Computed values

We ran GGA-PBE on TiTaCu2 (Pmmm) and found that its formation energy is 0.0 eV/atom.
When KYTe$_{2}$ (R$\bar{3}$m) is calculated with GGA-PBEsol, the mean electron effective mass is 0.46 m_e.
Measurements on Pb (P63/mmc) find a bulk modulus of 46.63 GPa (hcp, high-pressure phase, extrapolated to zero pressure, diamond anvil XRD). When hcp lead is calculated with GGA-PBEsol, the bulk modulus is 47 GPa.
When NaAgBr$_{2}$ (P4/mmm) is calculated with GGA-PBEsol, the mean electron effective mass is 0.22 m_e.
We ran GGA-PBEsol on LiScS2 (R-3m) and found that its volume is 17 Å³/atom.
In experiments on CdO (Fm-3m), the volume is 12.94 Å³/atom (diffraction). When wurtzite cadmium oxide is calculated with WC, the volume is 16 Å³/atom.
When AgCu2Sb (P-6m2) (on the lattice of InCu2Sb) is calculated with LDA (VWN), the density of states within about 0.2 eV of the Fermi level is 0.480 states/eV per atom and the mean Fermi velocity is 8.204 10⁵ m/s.
When ordered ScZn$_{0.5}$Cd$_{0.5}$ (Fm$\bar{3}$m) is calculated with PET-OMAD-S (machine-learned potential), the volume is 20 Å³/atom.
We ran GGA-PBEsol on Al$_{2}$BP$_{3}$ (I$\bar{4}$m2) and found that its volume is 17 Å³/atom.
We ran r²SCAN on Al$_{3}$Ag (P4/mmm) and found that its elastic constant C13 is 54.83 GPa, its elastic constant C33 is 174.3 GPa, its elastic constant C44 is 44.56 GPa, its Drude plasma energy (mean over directions) is 9.433 eV, its Drude plasma energy (in the basal plane) is 10.14 eV and its Drude plasma energy (along c) is 7.835 eV.
When AlGaN2 (I-42d) is calculated with GGA-PBEsol, the elastic constant C33 is 280.4 GPa, the elastic constant C44 is 165.5 GPa, the Poisson's ratio (Hill average) is 0.258, the Vickers hardness (empirical estimate) is 16.97 GPa, the longitudinal speed of sound in a polycrystal is 8.520 km/s and the transverse speed of sound in a polycrystal is 4.868 km/s.
When RuNbCN (R3m) is calculated with GGA-PBEsol, the bulk modulus is 270 GPa.
When InGaP2 (P3m1) (+3.6% uniaxial strain along [0001], other dimensions held) is calculated with GFN1-xTB (tight binding), the energy relative to the unstrained cell is 13.59 meV/atom and the uniaxial stress, positive in tension is 4.850 GPa.
When CoPtNiAl$_{3}$ (P4mm) is calculated with GGA-PBEsol, the density of states within about 0.2 eV of the Fermi level is 0.489 states/eV per atom, the shear modulus (Hill average) is 75.19 GPa, the Young's modulus (Hill average) is 199.3 GPa, the elastic constant C11 is 262.6 GPa, the elastic constant C12 is 138.2 GPa and the elastic constant C13 is 171.5 GPa.
We ran GGA-PBEsol on B$_{2}$PN (Cm) and found that its Vickers hardness (empirical estimate) is 30.08 GPa, its longitudinal speed of sound in a polycrystal is 12.41 km/s, its transverse speed of sound in a polycrystal is 7.878 km/s and its elastic Debye temperature is 1258 K.
We ran LDA on Cd2STe (R-3m) and found that its density of states within about 0.2 eV of the Fermi level is 0.282 states/eV per atom and its mean Fermi velocity is 4.826 10⁵ m/s.